Calculated properties

rock salt sodium iodide, pressure: 1 GPa
functional: SevenNet-l3i5 (machine-learned potential)
volume: 32.9 Å³ per atom
experiment: NaI (Fm-3m) at ambient pressure: volume = 33.90 Å³/atom (diffraction)

ordered W0.5Mo0.5S0.75Te1.25 (Pm), -1.5% uniaxial deformation along [100]
functional: PBE+D3(BJ)
volume: 21.7 Å³ per atom

lithium lanthanum manganese oxide LiLaMn2O6 (Pmc21)
functional: PBE+U
volume: 11.0 Å³ per atom

ordered Hf0.25Zr0.75O2 (I-42m), -1% uniaxial deformation along [110]
functional: PBEsol
volume: 11.0 Å³ per atom

ordered AgGa0.5Al0.5S2 (C2)
functional: r2SCAN+rVV10
volume: 21.1 Å³ per atom

Ag1 La3 S7 Si1 (P63)
functional: PBEsol
volume: 22.1 Å³ per atom
experiment: volume = 22.67 Å³/atom (293 K, diffraction)

hafnium niobium oxide HfNbO4 (P-4m2), pressure: 10 GPa
functional: SevenNet-0 (machine-learned potential)
volume: 10.6 Å³ per atom

Ga6AlN3As4 (R3m)
functional: PBE+D3
volume: 18.0 Å³ per atom

ordered Sc0.5In0.25Al0.25N (C2/m), +1.6% uniaxial deformation along [100]
functional: PET-OMat-S (machine-learned potential)
volume: 11.3 Å³ per atom

Cl1 La1 Te1 (P4/nmm), -3.6% uniaxial deformation along [110]
functional: PBEsol
volume: 26.9 Å³ per atom

iridium platinum oxide IrPtO4 (Cmmm), -1% uniaxial deformation along [100]
functional: MACE-MPA-0 (machine-learned potential)
volume: 11.1 Å³ per atom

LaScO3 (P3m1)
functional: SevenNet-0 (machine-learned potential)
volume: 14.3 Å³ per atom
experiment: LaScO3 (Pnma): volume = 13.31 Å³/atom (diffraction)

ordered Hf0.25Ti0.75Si0.5Ge0.5 (Pm)
functional: optB86b-vdW
volume: 16.0 Å³ per atom

ordered Ba0.5Sr0.5TiO3 (Pm), -1.5% uniaxial deformation along [100]
functional: PBE
volume: 12.8 Å³ per atom

ordered Ge0.8125Si0.1875 (Cm), -1% uniaxial deformation along [010]
functional: GFN1-xTB (tight binding)
volume: 23.8 Å³ per atom

ordered Hf0.75Zr0.25N (C2/m), -1% uniaxial deformation along [001]
functional: PBEsol
volume: 11.4 Å³ per atom

potassium iridium chromium fluoride K6IrCrF12 (R-3m), pressure: 8 GPa
functional: PET-OMat-S+D3(BJ) (machine-learned potential)
volume: 15.3 Å³ per atom

scandium aluminum nitride Sc2AlN3 (P-3m1)
functional: PET-OMAD-S (machine-learned potential)
volume: 10.2 Å³ per atom

Re1 S1 Te1 (P-6m2)
functional: PBE+D3(BJ)
volume: 20.2 Å³ per atom
experiment: Re1 S1 Te1 (F-43m): volume = 21.19 Å³/atom (diffraction)

cubic zinc(II) selenide
functional: PBE
volume: 23.6 Å³ per atom
experiment: volume = 22.76 Å³/atom (diffraction)

TlInSSe (P4/mmm), +1.2% biaxial strain in the (100) plane
functional: PW91
volume: 26.4 Å³ per atom

copper cadmium tin oxide Cu2CdSnO4 (P-3m1), pressure: 3 GPa
functional: PBE+D3(BJ)
volume: 12.3 Å³ per atom

CoBi2GeO6 (R3), -0.75% biaxial strain in the (0001) plane
functional: PET-OMat-S (machine-learned potential)
volume: 12.5 Å³ per atom

ordered In0.5Ga0.5N (P3m1), pressure: 9 GPa
functional: PBEsol
volume: 12.7 Å³ per atom

bismuth niobium telluride BiNbTe4 (P21/m), pressure: 3 GPa
functional: r2SCAN+D3(BJ)
volume: 27.9 Å³ per atom

H1 N1 Ni2 (P-4m2)
functional: PBEsol
volume: 8.1 Å³ per atom

bismuth niobate (BiNbO4) (I-4m2), pressure: 10 GPa
functional: PBE
volume: 15.1 Å³ per atom
experiment: BiNbO4 (P-1) at ambient pressure: volume = 13.55 Å³/atom (diffraction)

lanthanum yttrium aluminum oxide LaYAl2O6 (R32), +2.4% isotropic strain within the (0001) plane
functional: PET-OMat-S (machine-learned potential)
volume: 11.2 Å³ per atom

orthorhombic NiGe (Pnma), +2% biaxial strain in the (001) plane
functional: MACE-MPA-0 (machine-learned potential)
volume: 13.9 Å³ per atom
experiment: unstrained NiGe (Pnma): volume = 13.40 Å³/atom (diffraction)

PtOTe (P3m1)
functional: LDA
volume: 15.7 Å³ per atom

MnCoNi2 (Pmm2), -4.5% biaxial strain in the (001) plane
functional: PBEsol
volume: 10.1 Å³ per atom

iron niobium telluride FeNbTe4 (Pm), +3% isotropic strain within the (001) plane
functional: rev-vdW-DF2
volume: 25.3 Å³ per atom